DFT results

r²SCAN gives tetragonal Ho₂SbO₂ (space group I4/mmm) a mean atomic volume of 19.2 Å3/atom. Boltzmann equation in the hybrid HSE06 predicts that rhombohedral AlFeLa₂O₆ (space group R3̄) (temperature: 300) (remark: without scattering by spins) has an average lattice thermal conductivity at 300 K from the Boltzmann transport equation (HSE06) of 3.16 W m⁻¹ K⁻¹, a κL along the lowest-κ direction at 300 K (HSE06, BTE) of 2.99 W m⁻¹ K⁻¹ and a lattice thermal conductivity anisotropy ratio κ_max/κ_min at 300 K (BTE, HSE06) of 1.18. HSE06 predicts that orthorhombic VNa₂O₃ (space group Pnma) has a calculated band gap Eg of 3.62 eV. r²SCAN predicts that the (0001) 1T-HfTe₂ surface (space group P3̄m1) has a WF of 4.81 eV. r²SCAN predicts that the (110) surface of BaMn3O6 (space group C2/m) has a surface formation energy of 0.68 J m⁻². Boltzmann equation in r²SCAN gives orthorhombic TaCuK₂Se₄ (space group Fddd) a r2SCAN Boltzmann-equation mean phonon linewidth relative to frequency at 300 K of 8.49 %. r²SCAN predicts that hexagonal In₃Pd₂Y₃ (space group P6̄2m) has a mean atomic volume of 23.4 Å3/atom. vdW-DF-cx gives hexagonal Ca₅Si₇ (space group P6̄2m) a mean atomic volume of 22.0 Å3/atom. r²SCAN+U gives monoclinic Cr₂P₃O₁₁ (space group C2/c) a formation energy of -2.37 eV per atom. r²SCAN+rVV10 gives the (110) surface of CaIn2Bi (space group P4/mmm) a surface formation energy of 0.67 J m⁻². HSE06 predicts that Mg6TiO8 (space group Fm-3m) has a calculated band gap Eg of 5.55 eV. r²SCAN gives monoclinic Ti₄K₂O₉ (space group C2/m) a D_calc of 3.44 g/cm^3, an energy relative to competing phases of 0 meV/atom and an atomization energy per atom of 6.18 eV per atom. PBE0 gives orthorhombic Y₂BaO₄ (space group Pnma) a mean atomic volume of 15.5 Å3/atom. r²SCAN+rVV10, harmonic gives PdPtTe3 (space group R-3m) a r2SCAN frequency of the softest cell-doubling mode (imaginary shown as negative) of 17 cm⁻¹, a r2SCAN frequency of the highest-lying Γ phonon before the LO-TO correction of 204 cm⁻¹, a minimum optical phonon frequency at q = 0 (r2SCAN, imaginary given as negative) of 30 cm⁻¹, a ⟨ωph⟩ (r2SCAN) of 126 cm⁻¹, a vibrational zero-point energy at the r²SCAN level of 23.4 meV/atom and a ratio of the frequencies just above and just below the lowest phonon gap in r2SCAN (1 for a gapless spectrum) of 1. linear response in r²SCAN predicts that rhombohedral La₂PSe (space group R3̄m) has an electron-phonon coupling constant λ of 0.25. r²SCAN+U predicts that triclinic Mn₂HgCuO₆ (space group P1) has a formation energy of -1.30 eV per atom. r²SCAN gives cubic Tc₂VSi (space group Fm3̄m) an electrical resistivity of a square nanowire 8 nm wide at 300 K (r2SCAN, with any SOC correction) of 20.8 μΩ·cm, a Drude relaxation time at 300 K (r2SCAN, with any spin-orbit correction) of 17.6 fs, a ρph(77 K) from Ziman's formula (r2SCAN, with any SOC correction) of 1.10 μΩ·cm, a plasma frequency ωp (r²SCAN, with any spin-orbit correction) of 4.86 eV, a temperature coefficient of the phonon-limited resistivity at 300 K (r2SCAN, with any spin-orbit correction) of 0.395 % per K and a maximum-to-minimum directional resistivity ratio of 1.00. r²SCAN gives orthorhombic La₃Ge₂Cl (space group Immm) a phonon mean free path at 50% cumulative lattice thermal conductivity at 300 K (BTE, r2SCAN) of 29.9 nm and a four-phonon contribution to the total scattering rate of heat-carrying phonons at 300 K (BTE, r2SCAN) of 11.1 %. G0W0 with spin-orbit coupling predicts that monoclinic ZrLu₂O₅ (space group C2/c) has a calculated band gap Eg of 6.44 eV. Boltzmann equation in r²SCAN predicts that Hg3SeS2 (space group Cc) has a r2SCAN average phonon linewidth-to-frequency ratio at 300 K of 13.7 %. PBEsol, with HSE06's band energies gives chalcopyrite CdGeP₂ (space group I4̄2d) (carriers: electrons) an electron mobility along the highest-mobility axis (full matrix elements) of 3800 cm²/Vs, a μe ⊥ c (tetragonal, trigonal or hexagonal) of 3300 cm²/Vs, an electron mobility μn parallel to c (tetragonal, trigonal or hexagonal symmetry) of 3800 cm²/Vs, an n-type weighted mobility μn(md*/m0)^(3/2) of 130 cm²/Vs, an electron transport lifetime τtr of 240 fs and an abs(S) at ne = 10¹⁸ cm⁻³ (same model) of 180 uV/K. r²SCAN predicts that hexagonal Zn₅Ru (space group P6̄2m) has a modulus of rigidity of 39 GPa and a Young's modulus of 106 GPa. r²SCAN+rVV10 gives cubic Mg₃Nd (space group Fm3̄m) a mean atomic volume of 25.1 Å3/atom. Experimentally, Mg3Nd (Fm-3m) has a volume of 25.23 Å³/atom (diffraction). perturbation theory (r²SCAN) predicts that BiCuTe2 (space group Pnma) has an optical dielectric constant (AMSET input) of 19.5.